CuMoO4-III(010) slab, 14.5 Å thin film
functional: v2-sregTM
remark: not the ground state
net magnetic moment: 0.17 μB per atom

orthorhombic Al2MnWO8(100) slab [No. 65], 9.3 Å thin film
functional: AM05
net magnetic moment: 0.25 μB per atom

orthorhombic MnCoO4(110) slab [No. 74], 8.0 Å thin film
functional: r2SCAN meta-GGA
remark: doubtful
net magnetic moment: 0.67 μB per atom

BaLu2NiO5 [Immm]
functional: v2-sregTM
net magnetic moment: 0.22 μB per atom

orthorhombic TiVO4(010) slab [No. 44], 5.6 Å thin film
functional: HSE06 hybrid DFT
net magnetic moment: 0.17 μB per atom

monoclinic NiC2N2SeS [No. 8]
functional: HSE06 hybrid DFT
net magnetic moment: 0.29 μB per atom

monoclinic MnBeTe2 [No. 8]
functional: DFT-LDA
remark: not the ground state
net magnetic moment: 1.25 μB per atom

AlB2-type CrB2(10-11) slab, 3.9 Å thin film
functional: HSE06 hybrid DFT
net magnetic moment: 0.59 μB per atom

hexagonal AmCl3(0001) slab [No. 176], 8.2 Å thin film
functional: MVS
net magnetic moment: 1.50 μB per atom

rhombohedral Mn3Ge2 [No. 166]
functional: DFT (PBEsol)
net magnetic moment: 0.61 μB per atom

monoclinic VSnPtSe6 [No. 8], two-dimensional crystal, layer number N = 1
functional: r2SCAN+D3(BJ)
net magnetic moment: 0.11 μB per atom

tetragonal Nb2Fe(100) slab [No. 139], 4.7 Å thin film
functional: HSE06 hybrid DFT
net magnetic moment: 0.73 μB per atom

FeCo2Pt, (100) film, about 7 Å thick, with Cu for the outermost Fe
functional: HISS
net magnetic moment: 1.55 μB per atom

tetragonal Ta5Fe(110) slab [No. 123], 4.5 Å thin film
functional: HISS
net magnetic moment: 0.14 μB per atom

Fe2Co3Pt3Ni4 [P-1]
functional: DFT (PBEsol)
net magnetic moment: 1.17 μB per atom

tetragonal Na2Fe2OSe2(100) slab [No. 139], 4.0 Å thin film
functional: HSE06 hybrid DFT
net magnetic moment: 1.14 μB per atom

CoPd2 [Immm], (001) surface, 8.1 Å film
functional: BLYP
net magnetic moment: 0.91 μB per atom

monoclinic FeNb2S6 [No. 12]
functional: DFT (PBEsol)
net magnetic moment: 0.24 μB per atom

tetragonal BaGd2PdO5(101) slab [No. 127], 8.7 Å thin film
functional: HSE06 hybrid DFT
net magnetic moment: 1.56 μB per atom

tetragonal LaNi9In2 [No. 127]
functional: HSE06 hybrid DFT
net magnetic moment: 0.52 μB per atom

orthorhombic Fe5GaSn2 [No. 65]
functional: DFT (PBEsol)
net magnetic moment: 1.23 μB per atom

L12 PtNi3
functional: DFT (PBEsol)
net magnetic moment: 0.60 μB per atom
experiment: saturation moment per atom = 0.415 μB (Cu3Au type, 0 K, ordered state)

CuFeSb [R3m]
functional: SOGGA
net magnetic moment: 0.77 μB per atom
experiment: CuFeSb (P4/nmm): saturation moment per atom = 0.5667 μB (polycrystal, 2 K, SQUID magnetometry)

Sc2Mn2CSi2 [I4/mmm], (100) surface, 9.4 Å film
functional: HSE06 hybrid DFT
net magnetic moment: 1.07 μB per atom

rhombohedral Fe2Ir3(10-11) slab [No. 166], 4.6 Å thin film
functional: r2SCAN meta-GGA
net magnetic moment: 1.52 μB per atom

WMnFeAl [F-43m], (110) surface, 10.3 Å film
functional: DFT (PBEsol)
net magnetic moment: 0.32 μB per atom

tetragonal Co2Zn2Ga(100) slab [No. 127], 11.8 Å thin film
functional: DFT (PBEsol)
net magnetic moment: 0.13 μB per atom

Ta2Mn [I4/mmm], (001) surface, 4.8 Å film
functional: r2SCAN+rVV10
net magnetic moment: 0.26 μB per atom

NbPt, thin film exposing the (100) face, ≈9 Å thick, Nb → V substitution at the outermost Nb sites
functional: DFT (PBEsol)
net magnetic moment: 0.16 μB per atom

Fe4CoSi, thin film exposing the (101) face, ≈11-Å-thick layer, indices in the ordered crystal's lattice basis
functional: r2SCAN meta-GGA
net magnetic moment: 2.00 μB per atom

tetragonal Pt4Ni5(100) slab [No. 139], 3.9 Å thin film
functional: r2SCAN meta-GGA
remark: doubtful
net magnetic moment: 0.66 μB per atom

cubic TaRu2Fe(110) slab [No. 225], 6.5 Å thin film
functional: DFT-LDA
net magnetic moment: 0.89 μB per atom